- vacancy-ordered double perovskite Tl2ZrCl6 (space group Fm-3m): r²SCAN+rVV10 electron effective mass for density of states calculations 4.75 m₀, minimum directional electron effective mass 2.18 m₀, m*_e along the heaviest axis 2.18 m₀, CB to CB+1 separation ΔE at the CBM k-point 0.00 eV, m*_DOS,h 8.75 m₀, minimum eigenvalue of the hole effective-mass tensor 1.60 m₀
- ZrIn (space group P4/mmm): DFT (r2SCAN) phonon contribution to the resistivity at room temperature along the best-conducting axis 12.18 uOhm cm, ratio of the largest to the smallest principal resistivity 2.51, phonon contribution to the resistivity at 77 K (Ziman formula, r2SCAN meta-GGA) 2.62 uOhm cm, phonon-limited temperature coefficient of resistivity α (r2SCAN, 300 K) 0.36 % per K, Drude relaxation time at room temperature (r2SCAN) 12.6 fs, r2SCAN plasma frequency 5.05 eV
- NaGeBr3 (space group R-3): DFT (r2SCAN) ΔH_f -1.05 eV/atom
- Ho2MgZrAs4 (space group P4/mmm): DFT (r2SCAN) mass per unit volume 6.91 g/cm³, decomposition energy (negative if stable) 75 meV atom⁻¹, density of states at the Fermi level 0.16 per eV per atom
- Sr2AgPI2 (space group P63/mmc): DFT (r2SCAN) net magnetic moment μ 0.00 μ_B/atom
- LiAl2TaN4 (space group I-4): hybrid DFT (HSE06) calculated E_g (direct) 4.33 eV
- CuPO2F2 (space group Cmcm): an optimally tuned hybrid (PBE-based) tuned short-range Hartree–Fock exchange fraction 34.5 %, spread of the Wannier function used for tuning 1.43 Å²
- CsCuS (space group Cmcm): DFT (r2SCAN) r2SCAN-calculated ε_inf 4.02
- TiTaH3 (space group Cmme): DFT (r2SCAN) highest Γ-point phonon frequency without LO–TO splitting 1495 cm-1, lowest optic-mode frequency ω_opt,min 139 cm-1, ν(H) for oscillation in unison with its own images 1323 cm-1
- Li2ZnS2 (space group P-4m2): r²SCAN+rVV10 conduction-band effective mass 0.37 m₀
- NaCdP (space group P4/nmm): DFT (r2SCAN) net magnetic moment μ 0.00 μ_B/atom
- RbK7ZnSn (space group P3m1): DFT (r2SCAN) line resistivity at 8 nm linewidth and 300 K (square cross-section, r2SCAN) 24.0 uOhm cm
- YSI (space group Pmmn): DFT (r2SCAN) high-frequency dielectric constant 4.41
- LiMgPt2 (space group Fm-3m): DFT (r2SCAN) net magnetic moment μ 0.00 μ_B/atom
- LaGePO6 (space group P312), temperature: 300, grain: 20: Boltzmann equation in PET-MAD, on a structure that the potential relaxed and DFT didn't off-diagonal fraction κ_OD/κ_L at room temperature (phonon Boltzmann transport, MLFF) 3 %, relative contribution of four-phonon processes to the scattering of heat-carrying modes at room temperature, from the Boltzmann transport equation with a machine-learned potential 4 %, phonon mean free path at which the normalized cumulative κ_L reaches 0.5 (BTE with an MLFF, T = 300 K) 20.9 nm, average lattice thermal conductivity at room temperature for a grain size of 20 nm (BTE, machine-learning potential) 4.35 W/mK
- Li4TaAs3 (space group Ibca): DFT (r2SCAN) high-frequency dielectric constant 8.07, min. optical phonon freq. (Γ point) 59 cm-1, highest zone-centre vibrational frequency including the LO shift 411 cm-1
- CrSnO2F (space group P4mm): hybrid DFT (HSE06) calculated E_g (direct) 2.59 eV
- Ag2BrCl (space group R-3m): DFT (r2SCAN) electron effective mass for density of states calculations 0.25 m₀, minimum directional electron effective mass 0.25 m₀, m*_e along the heaviest axis 0.25 m₀, CB to CB+1 separation ΔE at the CBM k-point 3.07 eV, m*_DOS,h 3.30 m₀, minimum eigenvalue of the hole effective-mass tensor 0.65 m₀
- BiTaNF5 (space group P21/m): HSE06, on the structure from r²SCAN optical dielectric constant ε_∞ calculated with HSE06 3.82
- ZrPtAl (space group P-62m): PBEsol with the coupling to phonons linear specific heat coefficient 7.16 mJ/(mol K²)
- Y2C2BrF (space group C2/m): r²SCAN+rVV10 ΔH_f -1.77 eV/atom
- CoSeBr (space group Pmmn): r²SCAN+rVV10 mass per unit volume 5.76 g/cm³, decomposition energy (negative if stable) 96 meV atom⁻¹, E_coh 3.46 eV/atom, density of states at the Fermi level 0.18 per eV per atom
- (H3O)ReO4 (space group P41): r²SCAN+rVV10 ΔH_f -1.38 eV/atom
- FeHF4 (space group Imma): r²SCAN+U average volume per atom 9.9 Å³ per atom
- ThB4 (space group P4/mbm): DFT (PBEsol) mean linear thermal expansion coefficient at room temperature (full QHA, PBEsol) 5.1 ×10⁻⁶ K⁻¹, fraction of the positive thermal expansion canceled by negative-Grüneisen modes at room temperature (PBEsol) 0.0 %
- La4Sb3 (space group I-43d): DFT (r2SCAN) average volume per atom 32.8 Å³ per atom [measured: volume = 32.08 Å³/atom (diffraction)]
- BaYIO6 (space group P312): r²SCAN, for one domain at 0 K magnitude of d_33 along [001] 0.0 pC/N
- Ac2MgO4 (space group I4/mmm): a calculation of effective masses (r²SCAN on HSE06's structure, without spin-orbit coupling) r2SCAN-calculated average m_h* 1.51 m₀, electron effective mass for density of states calculations 0.50 m₀, minimum directional electron effective mass 0.43 m₀, m*_e along the heaviest axis 0.70 m₀, CB to CB+1 separation ΔE at the CBM k-point 1.98 eV, m*_DOS,h 5.18 m₀
- AlPS4 (space group P222): hybrid DFT (HSE06) calculated band gap E_g 3.67 eV
- SbOCl (space group C2/m): r²SCAN+rVV10 ΔH_f -1.33 eV/atom [measured: SbOCl (P21/c): formation enthalpy = -374 kJ/mol (298.15 K)]
- Li2CaTeI2 (space group R3m): an independent-particle absorption spectrum (r²SCAN+rVV10, shifted to HSE06's gap) optical birefringence at 589 nm 0.018, optical constant n at 589 nm 2.10, calculated optical absorption edge minus bandgap 0.75 eV
- Na2MgIn3 (space group P4/mmm): DFT (PBEsol) resistivity ρ at 300 K 10.5 uOhm cm